Simulation summary

| Compound | Space group | Case | Theory | Volume [Å³ per atom] | measured |
|---|---|---|---|---|---|
| zincblende ZnS | F-43m, #216 | - | LDA | 18.5 | volume = 20.51 Å³/atom (diffraction) |
| NiAl | R-3m | - | PET-OMAD-S (machine-learned potential) | 11.7 | NiAl (Pm-3m): volume = 11.96 Å³/atom (diffraction) |
| MgZnO2 | R3m | - | PBEsol | 11.9 | - |
| rutile SnO2 | - | biaxial ε∥ = +1.5%, (001) plane | PET-MAD-S 1.6 (machine-learned potential) | 12.3 | unstrained SnO2 (P42/mnm): volume = 11.92 Å³/atom (diffraction) |
| InGa2AlP4 | I-42m | - | PBEsol | 21.4 | - |
| Cu2Sc | I4/mmm, #139 | - | MACE-MPA-0 (machine-learned potential) | 15.2 | - |
| CsCl-type AgLi | - | - | LDA | 14.3 | volume = 15.90 Å³/atom (diffraction) |
| NaCl-type InTe | - | at 6 gigapascals | PET-OMat-S (machine-learned potential) | 27.9 | InTe (Fm-3m) at ambient pressure: volume = 29.22 Å³/atom (diffraction) |
| Cu6AuPt | Fm-3m, #225 | - | LDA | 12.1 | - |
| rocksalt SiC | Fm-3m, #225 | - | PET-MAD-S 1.6 (machine-learned potential) | 8.2 | SiC (R3m): volume = 10.33 Å³/atom (diffraction) |
| AlGa2As3 | I-4m2, #119 | uniaxial strain ε = +2.25% along [100] | PBEsol | 23.3 | - |
| zincblende AlP | F-43m, #216 | biaxial ε∥ = +3%, (001) plane | TPSS | 21.3 | - |
| alpha-Li2O | - | - | PBEsol | 8.0 | volume = 8.23 Å³/atom (diffraction) |
| HfSiC2 | P3m1, #156 | - | LDA | 12.7 | - |
| AlBNAs | R3m, #160 | at 4 gigapascals | PET-OMat-S (machine-learned potential) | 12.3 | - |
| MgCaO2 | R-3m | - | SevenNet-0 (machine-learned potential) | 11.9 | - |
| Ga3NP2 | Imm2, #44 | - | PBEsol | 16.8 | - |
| 2H delafossite YCuO2 | - | - | r2SCAN | 15.3 | - |
| AlPtLi2 | F-43m, #216 | - | LDA | 13.1 | volume = 13.47 Å³/atom (diffraction) |
| K2PdBr4 | P4/mmm | +2% uniaxial strain along [001] | WC | 33.9 | unstrained K2PdBr4 (P4/mmm): volume = 33.79 Å³/atom (diffraction) |
| MoWCSi | P3m1, #156 | - | PBE | 12.7 | - |
| InN | - | at 10 gigapascals | PBEsol+D3(BJ) | 14.5 | InN (P63mc) at ambient pressure: volume = 15.39 Å³/atom (diffraction) |
| PbMg3Se4 | P-43m, #215 | - | PBEsol | 29.1 | - |
| TaHfSi | Ima2, #46 | - | PBEsol | 16.9 | - |